We ran r2SCAN on AlGaIn2O6 (P-6m2) ((0001)-plane biaxial strain: +0.8%) and found that its lowest zone-centre optic mode frequency (negative when imaginary) is 91.82 cm⁻¹, its directionally averaged lattice thermal conductivity κL at 300 K is 20.75 W/mK, its basal-plane (⊥ c) lattice thermal conductivity at T = 300 K is 21.79 W/mK, its c-axis phonon thermal conductivity κph at T = 300 K is 18.69 W/mK and its κl,avg (300 K, no isotope scattering) is 20.82 W/mK.
When BeCdSe2 (I-42d) is calculated with HSE06, the computed min. direct gap is 2.800 eV.
We ran PET-OMat-S (machine-learned potential) on V5Mo2 (R-3m) and found that its lowest zone-centre optic mode frequency (negative when imaginary) is 159.8 cm⁻¹.
We ran r2SCAN on CaZn3S2Se2 (R3m) and found that its average electron effective mass is 0.19 mₑ.
We ran PBEsol on MgO8Zn7 (P3m1) (remark: doubtful) and found that its average ε∞ is 4.752 and its directionally averaged long-wavelength refractive index is 2.180.
We ran revPBE0 on SrCuLaSe3 (P21/m) and found that its computed band gap is 2.22 eV.
We ran rev-vdW-DF2 on I4NbZn (C2/m) and found that its computed band gap is 0.00 eV.
When Ca2F6Hg (Immm) ((001)-plane biaxial strain: -2.4%) is calculated with r2SCAN (remark: without LO-TO splitting), the highest phonon wavenumber at q = 0 (without LO–TO splitting) is 395 cm⁻¹.
When NiCu2Al (P4/mmm) is calculated with r2SCAN, the DOS within ~0.2 eV of EF is 0.445 states/eV per atom, the avg. Fermi velocity vF is 5.809 10⁵ m/s, the direction-averaged Drude plasma frequency is 6.533 eV, the unscreened plasma energy in the basal plane is 6.983 eV, the ħω_p,c is 5.526 eV and the product of resistivity and electron mean free path, averaged over directions is 7.748 10⁻¹⁶ Ω m².
When As3Au4PSr4 (Imm2) ((001)-plane biaxial strain: -1%) is calculated with MACE-MPA-0 (machine-learned potential), the energy relative to the unstrained structure is 1.056 meV atom⁻¹ and the average in-plane stress (σxx + σyy)/2 (tensile > 0) is -0.644 GPa.
When CaO8Sb2Sn (Cmmm) is calculated with PBEsol (remark: doubtful: it relaxed to a cell whose proportions differ from the given one's by over 8%), the transverse acoustic velocity vT in polycrystalline form is 3.627 km s⁻¹ and the θD^el is 519.0 K.
When Be3CdS4 (R3m) (pressure: 0.5 GPa) is calculated with PBEsol (remark: without LO-TO splitting), the highest phonon wavenumber at q = 0 (without LO–TO splitting) is 644 cm⁻¹.
We ran HSE06 on MoZn5 (Cmmm) and found that its V/N is 14.4 Å³/atom.
We ran PBEsol on Au2MoRu2Ta (Amm2) and found that its computed band gap is 0.00 eV.
When Ga3InP2Sb2 (P3m1) ((0001)-plane biaxial strain: -1.5%) is calculated with r2SCAN+SOC, the V/N is 25.2 Å³/atom.
We ran PBEsol on NNbO2Sr (I4cm) (uniaxial [110] strain of -1%) and found that its energy relative to the unstrained structure is 1.050 meV atom⁻¹ and its applied uniaxial stress (σ > 0 for tension) is -2.574 GPa.
When MgSe2Te2Zn3 (P3m1) is calculated with PBEsol, the harmonic mean of the directional hole effective masses is 0.268 mₑ, the Voigt–Reuss–Hill shear modulus is 20.31 GPa, the polycrystalline Young's modulus (Hill) is 53.75 GPa, the second-order elastic constant C11 is 78.44 GPa and the second-order elastic constant C12 is 37.36 GPa.
When KMgSb (P4/nmm) is calculated with PET-OMAD-S (machine-learned potential), the V/N is 31.1 Å³/atom. Experimentally, KMgSb (P4/nmm) has a volume of 31.65 Å³/atom (diffraction).
We ran PBEsol on NaO6RbTa2 (Fm-3m) and found that its Voigt–Reuss–Hill shear modulus is 125.4 GPa, its polycrystalline Young's modulus (Hill) is 312.4 GPa, its second-order elastic constant C11 is 451.6 GPa, its second-order elastic constant C12 is 80.44 GPa and its second-order elastic constant C44 is 96.06 GPa.
When LaTiAlGe2 (I-4m2) is calculated with PBEsol, the product of resistivity and electron mean free path along the c direction is 29.54 10⁻¹⁶ Ω m², the ν (Hill average) is 0.266, the longitudinal wave speed cL in a polycrystal is 5.173 km s⁻¹, the transverse acoustic velocity vT in polycrystalline form is 2.921 km s⁻¹ and the θD^el is 358.0 K.
When Al2SiS (I-42d) is calculated with PBEsol, the E_f is -0.34 eV atom⁻¹.
When zincblende boron monophosphide (uniaxial [110] strain of +2%) is calculated with r2SCAN, the crystal density is 2.936 g/cm3, the average distance from each atom to its closest neighbor is 1.963 angstrom, the shortest center-to-vertex distance in the P coordination polyhedron is 1.963 angstrom, the maximum first-shell P–neighbour separation r_max is 1.982 angstrom and the mean transverse normal strain is -0.213 %. In experiments on unstrained BP (cubic, F-43m), the density is 2.9 g/cm³ (298 K).
When Br7IMg2V2 (Cm) is calculated with GW (G₀W₀@r2SCAN) (remark: not the ground state), the computed band gap is 3.93 eV.
When strontium aluminum tantalate (I4/m) is calculated with SCAN0, the computed min. direct gap is 6.322 eV.